{"formula": "O3Rb2Sn2(0001)", "sg": "R-3m", "xc": "r2SCAN+rVV10", "specific surface energy [J/m2]": 0.36}
{"formula": "AgAlO2", "sg": "Pna21", "xc": "HSE", "heat of formation [eV per atom]": -1.98}
{"formula": "LiRhSn4", "sg": "I4/mcm", "xc": "r2SCAN+rVV10", "mean atomic volume [Å^3/atom]": 20.6, "experiment": "volume = 20.55 Å³/atom (diffraction)"}
{"formula": "B4WY", "sg": "Pbam", "xc": "r2SCAN+rVV10", "net magnetic moment μ [Bohr magnetons per atom]": 0.00}
{"formula": "CdHg3Te4", "sg": "P-43m", "xc": "r2SCAN+rVV10", "mean atomic volume [Å^3/atom]": 34.7}
{"formula": "Ba2S4Si", "sg": "Pnma", "xc": "derived from HSE06, and from the study of self-trapping (r2SCAN+rVV10, with the carrier's self-interaction removed), with any spin-orbit correction", "calculated conduction band minimum relative to the small hole polaron level, with any spin-orbit correction to E_g [eV]": 2.87}
{"formula": "LiSrP", "sg": "P63/mmc", "xc": "HSE", "mean atomic volume [Å^3/atom]": 22.1}
{"formula": "H-phase CSTi2", "xc": "r2SCAN+rVV10", "density [g/cc]": 4.69, "energy relative to competing phases [meV atom⁻¹]": -55, "atomization energy per atom [eV per atom]": 6.61, "N(E_F) [per eV per atom]": 0.23, "experiment": "density = 4.6 g/cm³ (polycrystal, spark plasma sintered)"}
{"formula": "Be2SSe", "sg": "P-4m2", "xc": "r²SCAN", "incompressibility [GPa]": 88}
{"formula": "As32Be16CSi15", "sg": "I-4", "xc": "r2SCANh", "mean atomic volume [Å^3/atom]": 18.5}
{"formula": "GeNaSbTe3", "sg": "P3m1", "xc": "r2SCAN+rVV10", "mean atomic volume [Å^3/atom]": 29.7}
{"formula": "Ca35N12Te18W", "sg": "P1", "xc": "r2SCAN+rVV10", "net magnetic moment μ [Bohr magnetons per atom]": 0.00}
{"formula": "Al3TaZr4(411)", "sg": "I4/mcm", "xc": "r²SCAN", "remark": "on (411), next to Ta", "activation barrier E_a for H2(ads) dissociation calculated with the r2SCAN functional [eV]": 0.04, "r²SCAN transition state energy for dissociative chemisorption of H2 [eV]": -0.53}
{"formula": "MgN3Ta2(11-20)", "sg": "P6_3/mcm", "xc": "the study of adsorption in HSE06 (starting from r2SCAN's structures)", "HSE06 adsorption energy of O [eV]": -2.806}
{"formula": "NaPt2Ga4", "sg": "Pnma", "case": "(101) surface", "xc": "RPBE", "energy of hydrogen adsorption with the revised Perdew–Burke–Ernzerhof (RPBE) functional [eV]": 0.069, "RPBE-calculated adsorption energy E_ads for CO [eV]": -0.54, "H adsorption energy minus CO adsorption energy (RPBE) [eV]": 0.61}
{"formula": "IrSeSn(100)", "sg": "Pbca", "xc": "r²SCAN", "specific surface energy [J/m2]": 1.07}
{"formula": "Ga3PtSr2", "sg": "P-6m2", "xc": "r²SCAN", "shear modulus μ [GPa]": 27, "Young modulus [GPa]": 70}
{"formula": "MoPt2-type Ni2V", "xc": "r²SCAN", "mean atomic volume [Å^3/atom]": 11.1, "experiment": "volume = 11.57 Å³/atom (diffraction)"}
{"formula": "ScHf3Zr2", "sg": "P-62m", "case": "(11-21) surface", "xc": "r²SCAN", "specific surface energy [J/m2]": 1.81}
{"formula": "Ir7WN16", "sg": "P1", "xc": "r²SCAN", "remark": "the magnetic order is undecided", "net magnetic moment μ [Bohr magnetons per atom]": 0.04}
{"formula": "Cu3La2Pd", "sg": "Pmma", "xc": "r²SCAN", "mean atomic volume [Å^3/atom]": 21.1}
{"formula": "AgCu4Nd", "sg": "F-43m", "xc": "r2SCAN+rVV10", "remark": "4f moments left out", "net magnetic moment μ [Bohr magnetons per atom]": 0.00}
{"formula": "Ag2BeGeS4", "sg": "I-4", "xc": "DD-RSH-CAM with spin-orbit coupling", "calculated minimum direct energy gap less the fundamental gap with the dielectric-dependent range-separated hybrid DD-RSH-CAM [eV]": 0.00}
{"formula": "LiNbO3-type ZnTiO3", "sg": "R3c", "xc": "the study of doping limits (r2SCAN, against HSE06's band edges)", "n-type doping limit (E_CBM − E_F) [eV]": 0.91, "p-type dopability limit above the valence band edge [eV]": 2.04}
{"formula": "GaHo5S4(310)", "sg": "I4/m", "xc": "RPBE", "non-dissociative N2 adsorption energy with the RPBE functional [eV]": -0.26}
{"formula": "Ba2Y2O5", "sg": "C2/m", "case": "interstitial H", "xc": "the study of a defect (r2SCAN, against HSE06's band edges)", "E_f(defect) at E_F = (E_V + E_C)/2 for the most favorable chemical potentials [eV]": 0.50}
{"formula": "Cu17Sn2(02-21)", "sg": "R-3m", "xc": "r²SCAN", "specific surface energy [J/m2]": 1.30}
{"formula": "Al2GeMn3", "sg": "C2/m", "case": "elements: metals", "xc": "r²SCAN", "ΔE for the lowest-energy site swap of two unlike atoms [eV]": 0.05}
{"formula": "orthorhombic perovskite BaHfS3", "xc": "HSE", "calculated minimum vertical gap between the valence and conduction bands [eV]": 2.04, "bandgap calculated with spin–orbit coupling (SOC) [eV]": 1.93}
{"formula": "HfN2Ti2", "sg": "Immm", "xc": "r²SCAN", "elongation of the equilibrium morphology": 1.05, "flatness of the equilibrium crystal shape": 1.011, "relative area of the most exposed facet family in the Wulff construction [%]": 65, "mean specific surface energy of the Wulff polyhedron [J/m2]": 1.90, "nanoparticle formation energy (size 5 nm) [eV per atom]": -1.465}
{"formula": "STi(11-20)", "sg": "P-6m2", "xc": "r²SCAN", "specific surface energy [J/m2]": 1.78}
{"formula": "Al2Ga4O9", "sg": "P-3c1", "xc": "r2SCAN+rVV10", "mean atomic volume [Å^3/atom]": 9.2}